Simulation summary

According to GGA-PBEsol, ordered Hf0.5Zr0.5O2 [No. 115] has a lowest q = 0 optical phonon frequency ν_opt (minus sign if imaginary) of 98.36 cm^-1, an average electronic part of the relative permittivity of 5.365, a n_avg (long-wavelength limit, mean over directions) of 2.316 and a linear birefringence (e-ray index minus o-ray index) of -0.115.
At the DFT-LDA level, W4NbGeSi9 [No. 107] (remark: doubtful: it includes the strain energy of another functional's geometry) shows a ΔEf of -0.4 eV per atom.
At the GGA-PBEsol level, CoMn3B4 [No. 6] shows a Mn-site bond length averaged over the 7 nearest neighbours of 2.143 Å.
According to r2SCAN+rVV10, a sheet of ZnSn2O3 has an IP of 5.3 eV.
Experimentally, Sr2Nb2O7 (Cmc21) has a volume of 13.58 Å³/atom (diffraction). At the GGA-PBEsol level, layered perovskite strontium pyroniobate [No. 36] shows a cell volume per atom of 14 Å³ per atom.
At the GGA-PBEsol level, ordered Ga0.5Al0.5P [No. 160] (-3.6% biaxial strain in the (0001) plane, other dimensions held) shows a lowest q = 0 optical phonon frequency ν_opt (minus sign if imaginary) of 62.50 cm^-1, an average electronic part of the relative permittivity of 9.244, a n_avg (long-wavelength limit, mean over directions) of 3.040 and a linear birefringence (e-ray index minus o-ray index) of 0.032.
At the GFN1-xTB (tight binding) level, Ga5InAs2N8 [No. 111] (remark: without LO-TO splitting) shows a top zone-centre optical mode of 504 cm^-1.
According to GGA-PBEsol, L12-ordered PtFe3 has a bulk modulus K of 182 GPa.
At the GGA-PBEsol level, Ni2Pd [No. 15] shows a mean density of states in a window of roughly ±0.2 eV centred on EF of 1.620 states/eV per atom, a spin polarisation in the vicinity of the Fermi level of -79.33 % and a maximum spin magnetic moment on a single atom of 0.724 Bohr magnetons.
At the PBEsol+U level, Zn2HfSiO6 [R3] shows a cell volume per atom of 10 Å³ per atom.
At the r²SCAN level, Ti2HfPb3O9 [No. 123] shows a conduction-band effective mass of 0.78 m0.
At the GGA-PBE level, Pb2TiNbO6 [P4/mmm] (at 20 GPa) shows a calculated band gap of 0.0 eV.